First-principles data

Experimentally, Mg0.25Zn0.75O (alloy, wurtzite, P63mc) has a band gap of 3.8 eV (film, 300 K, optical absorption). Within LDA, ordered Mg₀.₂₅Zn₀.₇₅O [P3m1] ((0001) biaxial strain, ε = -1%) is found to have a theoretical minimum vertical band gap of 1.145 eV. Within PBEsol, a 2D form of Hf₂ZrTiS₈ is found to have a theoretical minimum vertical band gap of 0.642 eV. In the lab, unstrained BaTiO3 (tetragonal, P4mm) shows a smallest direct gap of 3.05 eV (single crystal, 298 K, from k^2 extrapolation, optical absorption edge). Within PBE, tetragonal perovskite BaTiO₃ (+1% strain along the [100] axis, no transverse cell relaxation) is found to have a theoretical minimum vertical band gap of 2.358 eV. MoVSSe₃ [P3m1] ((0001) biaxial strain, ε = -1%) was studied in PBE+D3(BJ), where its volume equals 18.5 Å3/atom.